Calculated properties

* Ag1 Se2 Sm1 (space group R3̄m), using the NaSmSe₂ cell parameters: r2SCAN meta-GGA highest spin magnetic moment among all atomic sites 5.139 μ_B
* U4Te3O4 (space group I4/mmm): PBEsol+U highest spin magnetic moment among all atomic sites 2.478 μ_B
* F6 Fe1 Rb1 (space group R3̄m), magnetic configuration: parallel: r2SCAN meta-GGA highest spin magnetic moment among all atomic sites 2.466 μ_B
* Fe1 Mn2 Mo1 O6 (space group R3): HSE06 hybrid DFT (remark: doubtful: the run may have ended in a false, metastable or unconverged electronic or spin state) highest spin magnetic moment among all atomic sites 4.397 μ_B; vs experiment: ordered moment = 4 μB (for Mn, 10 K, powder neutron diffraction)
* F6 K1 Rh1 (space group R3̄): HSE06 hybrid DFT highest spin magnetic moment among all atomic sites 1.357 μ_B
* Gd1 O4 Y1 (space group Cm), using the LuYO₄ cell parameters: PBEsol+SOC highest spin magnetic moment among all atomic sites 6.730 μ_B, magnitude of the largest atomic orbital magnetic moment 0.014 μ_B
* Mn1 Se1 (space group P3̄m1), (0001) in-plane biaxial strain of -2%: LDA+U highest spin magnetic moment among all atomic sites 4.276 μ_B
* CsK2Cr3Te6 (space group C2/m), spins ferromagnetic: SCAN0 highest spin magnetic moment among all atomic sites 3.571 μ_B
* Cr1 H4 I2 O2 (space group Pmna), pressure: 2.5 GPa: r²SCAN+rVV10 highest spin magnetic moment among all atomic sites 3.731 μ_B, median energy of optical transitions 6.832 eV
* Mo1 O5 P1 (space group C2/c), pressure: 4 GPa: N12 highest spin magnetic moment among all atomic sites 0.829 μ_B
* Ga8 Ru1 U2 (space group P4/mmm), [001] axis strained uniaxially by +1.6%: DFT (PBEsol) (remark: not the ground state; doubtful) highest spin magnetic moment among all atomic sites 1.571 μ_B
* Bi1 Cl6 K1 Mn1 (space group P312), AFM, alternating (0001) planes: BEEF-vdW highest spin magnetic moment among all atomic sites 4.484 μ_B
* Cr1 O6 Rb1 Te1 (space group P312), pressure: 5 GPa: M06-2X highest spin magnetic moment among all atomic sites 1.403 μ_B
* Co1 Mn1 Sn2 (space group P6/mmm), magnetic configuration: parallel: PBEsol+SOC highest spin magnetic moment among all atomic sites 2.157 μ_B, magnitude of the largest atomic orbital magnetic moment 0.023 μ_B
* Fe2V3CGe3 (space group P63/mcm): DFT (PBE) highest spin magnetic moment among all atomic sites 1.790 μ_B
* W2MoVTe8 (space group P3m1), +1.5% biaxial strain in the (0001) plane, other dimensions held: r²SCAN+rVV10 highest spin magnetic moment among all atomic sites 1.262 μ_B, energy relative to the unstrained structure 5.282 meV per atom, mean in-plane normal stress in the tension-positive convention 2.152 GPa